Formula & Symmetry & System & Method & Remark & Result & experiment \\
\hline
RhPt8 & I4/mmm & +1.5% uniaxial strain along [001], other dimensions held & r2SCAN+SOC & - & density of states within about 0.2 eV of the Fermi level 1.687 states/eV per atom; energy relative to the unstrained cell 3.748 meV/atom; uniaxial stress, positive in tension 4.975 GPa & - \\
Co2Ag3Ir3 & Amm2 & on the lattice of Co2Ag3Cu3 & DFT-LDA & - & density of states within about 0.2 eV of the Fermi level 1.174 states/eV per atom; spin polarisation near the Fermi level -18.72 %; largest spin moment on one atom 0.803 μB & - \\
Nb$_2$AgTe$_4$ & P3m1, No. 156 & - & vdW-DF3-opt2 & - & volume 25.9 Å³/atom & - \\
In$_2$AlP$_2$As & P3m1, No. 156 & - & HSE06 hybrid DFT & - & calculated smallest direct gap 1.402 eV; hole mass (harmonic mean over directions) 0.229 m_e & - \\
Hg$_4$SnS$_5$ & R$\bar{3}$m, No. 166 & - & DFT (PBEsol) & - & density of states within about 0.2 eV of the Fermi level 0.247 states/eV per atom & - \\
Fe$_6$GaTl & P4/mmm, No. 123 & +1.5% equibiaxial strain in (001) & DFT (PBEsol) & - & energy relative to the unstrained cell 2.313 meV/atom; mean in-plane stress, positive in tension 1.963 GPa & - \\
C6H8Tl2O4 & P-1 & - & rVV10 & - & bulk modulus 28 GPa & - \\
Gd$_3$O & P6$_3$22, No. 182 & - & r2SCAN+SOC & - & magnetic moment 5.96 μB/atom & - \\
C3H12AlN & R3m & - & rVV10 & doubtful & electron effective mass 1.76 m_e & - \\
PbGeO$_4$ & Cmmm, No. 65 & - & SevenNet-0 (machine-learned potential) & - & lowest optical phonon at the zone centre (negative if imaginary) 108.4 cm⁻¹ & - \\
C$_{18}$H$_{10}$Cl$_2$N$_2$ & P2$_1$/c, No. 14 & - & r2SCAN+D3(BJ) & - & calculated smallest direct gap 2.333 eV & - \\
CaSiF6 & R-3 & -1% uniaxial strain along [0001] & HSE06 hybrid DFT & - & lattice constant c 13.55 Å; mean distance to the nearest neighbour 1.763 Å; shortest distance from F to its first shell of neighbours 1.692 Å; longest distance from F to its first shell of neighbours 1.692 Å & unstrained CaSiF6 (R-3): a = 5.35, c = 13.583 Å (laboratory powder X-ray diffraction) \\
Fe$_2$AlGe & Fmm2, No. 42 & - & vdW-DF2 & doubtful: it includes the strain energy of another functional's geometry & formation energy 0.00 eV/atom & - \\
TiNbAl$_6$ & C2/m, No. 12 & - & r2SCAN meta-GGA & - & density of states within about 0.2 eV of the Fermi level 0.315 states/eV per atom & - \\
C$_2$H$_8$N$_4$O$_3$ & P2$_1$/c, No. 14 & at 1 gigapascals & rVV10 & without LO-TO splitting & highest zone-center phonon 3404 cm-1 & - \\
GaB3N2P2 & - & sheet, +2% uniaxial strain in its plane, at right angles to a shortest lattice vector, other dimensions held & HSEsol & doubtful & electron affinity 3.27 eV & - \\